wurtzite cadmium monosulfide, uniaxial strain ε = +3% along [11-20] by Stillinger-Weber (force field) (remark: without LO-TO splitting) => top zone-centre optical mode 379 cm⁻¹; vs measured: CdS (F-43m): highest zone-centre phonon 246 cm⁻¹ (film, 4.1 nm, 100 K, in situ resonant Raman)
Sr2AsF (P4/mmm) by GGA-PBEsol (remark: without LO-TO splitting) => top zone-centre optical mode 238 cm⁻¹
CdCl2 (R-3m) by PET-OMat-S+D3(BJ) (machine-learned potential) (remark: without LO-TO splitting) => top zone-centre optical mode 222 cm⁻¹
t-tellurium by MS2 (remark: without LO-TO splitting) => top zone-centre optical mode 134 cm⁻¹; vs measured: highest zone-centre phonon 141 cm⁻¹ (Raman at room temperature)